Calculated properties

Q: What does DFT (PBEsol) give for hexagonal silicon pyrophosphate (space group P63/m, hexagonal) (under biaxial strain of -1.5% in the (0001) plane)?
A: The E_strain is 2.999 meV atom⁻¹ and the average in-plane normal stress (+ tensile, − compressive) is -2.265 GPa.

Experimentally, SiO2 (P42/mnm) at ambient pressure has an optical gap of 8.75 eV (single crystal, 290 K, optical absorption threshold).
Q: What does HSE06@PBE give for stishovite (silica) (space group P42/mnm, tetragonal) (at 1.5 GPa)?
A: The calculated energy gap is 7.2 eV.

Task: estimate the DFT (PBE) result for Y3Sc4N7 (space group R-3m) (R-3m order with 29% unlike pairs).
Answer: E_form -1.8 eV/atom

Task: estimate the PBE+D3(BJ) result for trigonal InGa3SeS3 (space group P3m1, trigonal) ((0001) plane strained biaxially by +1.6%, remaining dimensions unchanged).
Answer: lowest q = 0 optical phonon frequency ν_opt (minus sign if imaginary) 16.47 cm-1

Q: What does DFT (PBE) give for Ta2Se5 (space group I4/mmm)?
A: The mean density of states in a window of roughly ±0.2 eV centred on EF is 0.512 states/eV per atom and the energy per atom referenced to the Cmmm structure is 111.3 meV atom⁻¹.

Q: What does vdW-DF2 give for rocksalt hafnium carbide (space group Fm-3m, cubic) ([001]–[110] shear strain: +3.38%) (remark: without LO-TO splitting)?
A: The ω_max(Γ) is 392 cm-1.

Task: estimate the DFT-LDA result for tetragonal YInF6 (space group P4/mmm, tetragonal) (under biaxial strain of +1.5% in the (110) plane).
Answer: conduction-band effective mass 0.56 m_e

Task: estimate the WC result for trigonal RuNi3Si2 (space group P-3m1, trigonal).
Answer: mean density of states in a window of roughly ±0.2 eV centred on EF 0.592 states/eV per atom

Q: What does DFT (PBEsol) give for SnWO5 (space group Amm2) (-1% biaxial strain in the (010) plane)?
A: The distance from oxygen to the furthest atom in its first coordination sphere is 2.055 angstrom and the lattice strain perpendicular to the (010) planes is 0.605 %.

Q: What does PBE+U give for SrPbZr2O6 (space group Pmm2)?
A: The volume per atom is 15 Å3/atom.

Q: What does PBE+D3(BJ) give for monoclinic SbTaF8 (space group P2/m, monoclinic)?
A: The E_form is -2.7 eV/atom.

Q: What does DFT (PBEsol) give for cubic Ni2ZnC (space group Fm-3m, cubic) (remark: doubtful: the cell is unstable against strain in DFT)?
A: The elastic modulus C11 is 214.6 GPa, the elastic modulus C12 is 201.0 GPa and the elastic modulus C44 is -232.2 GPa.

Task: estimate the DFT (PBE) result for a 2D sheet of ordered Hf0.5Ti0.5S3 (strained -1% along both in-plane axes) (remark: doubtful).
Answer: conduction band minimum below the vacuum level 5.2 eV

Experiment gives Cu2S (monoclinic low chalcocite, P21/c) a smallest direct gap of 1.47 eV (nanostructure, film, UV-visible reflectance).
Q: What does WC give for cubic copper(I) sulfide (space group Pn-3m, cubic)?
A: The calculated minimum vertical band gap is 1.533 eV.

Q: What does DFT-LDA give for tetragonal Bi2O2BrI (space group P4mm, tetragonal)?
A: The calculated minimum vertical band gap is 1.858 eV.

Q: What does DFT (PBEsol) give for η-Cu2In (space group P63/mmc, hexagonal)?
A: The mean density of states in a window of roughly ±0.2 eV centred on EF is 0.179 states/eV per atom.

Q: What does WC give for hexagonal WRuSi (space group P-62m, hexagonal)?
A: The D(EF) is 1.125 states/eV per atom.

Q: What does DFT (PBE) give for trigonal TaPb2CGe2 (space group P3m1, trigonal) (at 1.5 GPa)?
A: The ΔV/V0 is -2.854 %.

Q: What does PET-OMat-S (machine-learned potential) give for orthorhombic Fe3CoPt4Ni4 (space group Pmm2, orthorhombic)?
A: The compression modulus is 114 GPa.

Q: What does MACE-MPA-0+D3(BJ) (machine-learned potential) give for trigonal ordered GaSe0.75S0.25 (space group P3m1, trigonal)?
A: The compression modulus is 37 GPa.

Q: What does DFT (PBEsol) give for orthorhombic tungsten tetraboride (space group Immm, orthorhombic) (under biaxial strain of -1.5% in the (001) plane)?
A: The distance from boron to the furthest atom in its first coordination sphere is 1.923 angstrom and the lattice strain perpendicular to the (001) planes is 0.335 %.

Task: estimate the DFT (PBE) result for a 2D sheet of BiSbTe3.
Answer: conduction band minimum below the vacuum level 4.4 eV

Task: estimate the DFT (r2SCAN) result for enargite-type copper selenophosphate (under biaxial strain of +1% in the (100) plane).
Answer: E_strain 1.539 meV atom⁻¹ and average in-plane normal stress (+ tensile, − compressive) 1.311 GPa

Task: estimate the RPBE result for C15 ZrCr2 (space group Fd-3m).
Answer: mean density of states in a window of roughly ±0.2 eV centred on EF 0.650 states/eV per atom

Q: What does Tersoff (force field) give for trigonal Ge7Si5 (space group P3m1, trigonal) (under biaxial strain of -1.5% in the (10-10) plane)?
A: The volume per atom is 21 Å3/atom.

Q: What does DFT (r2SCAN) give for Pt6InAl (space group P4/mmm) (at 1.5 GPa)?
A: The mean density of states in a window of roughly ±0.2 eV centred on EF is 0.681 states/eV per atom.

Task: estimate the DFT (PBEsol) result for monoclinic B12GeC2 (space group Cm, monoclinic) (-1.2% axial strain in the [001] direction).
Answer: conduction-band effective mass 0.44 m_e

Q: What does DFT (PBE) give for orthorhombic tantala (space group Cmmm, orthorhombic) (+3% axial strain in the [001] direction)?
A: The distance from oxygen to the furthest atom in its first coordination sphere is 2.221 angstrom and the average Poisson strain is -0.186 %.

Task: estimate the DFT-LDA result for monoclinic CrTaTe4 (space group P2/m, monoclinic) (-1% axial strain in the [010] direction).
Answer: calculated energy gap 0.0 eV

Q: What does CHGNet 0.3.0 (machine-learned potential) give for rhombohedral ordered ZnSe0.5Te0.5 (space group R3m, rhombohedral)?
A: The volume per atom is 27 Å3/atom.

Q: What does DFT (r2SCAN) give for trigonal ordered Mg0.25Zn0.75O (space group P3m1, trigonal) ((0001) plane strained biaxially by +2%, remaining dimensions unchanged)?
A: The average nearest-neighbour interatomic distance is 2.001 angstrom, the smallest first-neighbour distance of zinc is 2.003 angstrom and the distance from zinc to the furthest atom in its first coordination sphere is 2.012 angstrom.

Q: What does DFT (PBEsol) give for monoclinic Sn4S5SeTe2 (space group Cm, monoclinic) (under biaxial strain of +4.5% in the (010) plane) (remark: doubtful: the average over energy may be far from the value at the Fermi level itself, and can even change the other way)?
A: The mean density of states in a window of roughly ±0.4 eV centred on EF is 0.176 states/eV per atom.